Experiment gives CuAlTe2 (I-42d) a band gap of 2.06 eV. GGA-PBE predicts that CuAlTe2 (space group I-42d, tetragonal) has a calculated smallest valence-to-conduction band gap at the same k-point of 1.014 eV.
r2SCAN+D3(BJ)-ATM predicts that the (11-20) surface of Ga3Al2P4As (space group R3m) (5.9 Å film) has a calculated smallest valence-to-conduction band gap at the same k-point of 0.761 eV.
GGA-PBE predicts that TiSnS4(110) (space group Imma, orthorhombic) (5.1 Å film) has a calculated smallest valence-to-conduction band gap at the same k-point of 0.888 eV.
HSE06@PBE predicts that ordered Ga0.5Al0.5Sb(11-20) (space group R3m, rhombohedral) (8.8 Å film) has a calculated smallest valence-to-conduction band gap at the same k-point of 1.522 eV.
HSE06@PBE gives HfSiO4 (space group P2_1/c, monoclinic) a calculated smallest valence-to-conduction band gap at the same k-point of 4.942 eV.
Experiment gives bulk SiO2 (P42/mnm) an optical gap of 8.75 eV (single crystal, 290 K, optical absorption threshold). HSE06@PBE gives the (100) surface of stishovite (SiO2) (10.6 Å film) a calculated smallest valence-to-conduction band gap at the same k-point of 6.520 eV.
GGA-PBE gives In2AlP2As (space group P3m1) a calculated smallest valence-to-conduction band gap at the same k-point of 0.493 eV.
In experiments on Al2SiO5 (Pnma), the band gap is 9.1 eV (single crystal, XPS valence edge plus core-level electron energy loss onset). HSE06@PBE gives Al2SiO5 (space group Cmcm, orthorhombic) a calculated smallest valence-to-conduction band gap at the same k-point of 7.540 eV.
PBEsol+D3 predicts that MgZn4S4Se (space group R3m, rhombohedral) has a calculated smallest valence-to-conduction band gap at the same k-point of 1.783 eV.
GGA-PBEsol gives ScPO4 (space group I-4, tetragonal) a calculated smallest valence-to-conduction band gap at the same k-point of 5.297 eV.
HSE06@PBE gives ZrNBr (space group Pmmn) a calculated smallest valence-to-conduction band gap at the same k-point of 3.118 eV.
In experiments on bulk SnO2 (rutile, P42/mnm), the band gap is 3.8 eV (powder, UV-vis-NIR diffuse reflectance). HSE06@PBE gives anatase-type SnO2(100) (8.0 Å film) a calculated smallest valence-to-conduction band gap at the same k-point of 3.335 eV.
HSE06 hybrid DFT gives B1 BaTe(110) (19.7 Å film) a calculated smallest valence-to-conduction band gap at the same k-point of 1.978 eV.
GGA-PBEsol gives Ga3N2As(100) (space group Imm2, orthorhombic) (5.1 Å film) a calculated smallest valence-to-conduction band gap at the same k-point of 1.334 eV.
HSE06 hybrid DFT predicts that the (010) surface of orthorhombic CsPbBr3 (space group Pnma) (9.1 Å film) has a calculated smallest valence-to-conduction band gap at the same k-point of 4.109 eV.
LAK gives SnSSe (space group C2/m, monoclinic) a calculated smallest valence-to-conduction band gap at the same k-point of 1.543 eV.